Calculated properties

Crystal	Space group	Case	Theory	Cell volume per atom [Å³/atom]	experiment
wurtzite GaAs	P63mc	-	LDA	22	GaAs (F-43m): volume = 22.59 Å³/atom (diffraction)
ordered CuAl0.5Ga0.5O2	P-3m1, #164	-	rSCAN	10	-
InBP2	R3m, #160	at 3 gigapascals	GGA-PBEsol	17	-
ZnNi2O4	I41/a, #88	-	GGA-PBEsol	10	-
SrSiAs	R3, #146	-	GGA-PBEsol	25	-
alpha-Na2MgPb	-	-	GGA-PBEsol	28	volume = 28.75 Å³/atom (293 K, diffraction)
MgZn2O3	Cc, #9	under uniaxial strain of -4.5% in the [001] direction	GGA-PBEsol	12	-
Al6P5As	P3m1, #156	-	GGA-PBEsol	21	-
magnesium sulfide	P63mc, #186	-	GGA-PBE	23	MgS (Fm-3m): volume = 17.61 Å³/atom (diffraction)
ordered Pd2Si0.25Ge0.75	P-6m2, #187	-	GGA-PBE	15	-
RuPtInSb	Cm	+1.2% biaxial strain in the (001) plane	r²SCAN	20	-
MgZnSe2	P3m1	-	SevenNet-l3i5+D3(BJ) (machine-learned potential)	24	-